Simulation summary

Within PBE+D3(BJ), 1T-HfS₂ is found to have an elastic modulus C33 of 44.05 GPa, an elastic modulus C44 of 12.29 GPa and a Poisson's ratio (Voigt–Reuss–Hill average) of 0.211. Measurements on HgTe (F-43m) find a shear modulus of 14.7 GPa and a Young's modulus of 39.4 GPa (290 K, Hill average from single-crystal stiffnesses). wurtzite HgTe [P6₃mc] was studied in PBEsol, where its VRH shear modulus G equals 13.69 GPa, its isotropic Young's modulus in the Voigt–Reuss–Hill (VRH) scheme equals 37.00 GPa, its elastic modulus C11 equals 60.96 GPa, its elastic modulus C12 equals 35.54 GPa, its elastic modulus C13 equals 27.01 GPa and its elastic modulus C33 equals 72.59 GPa.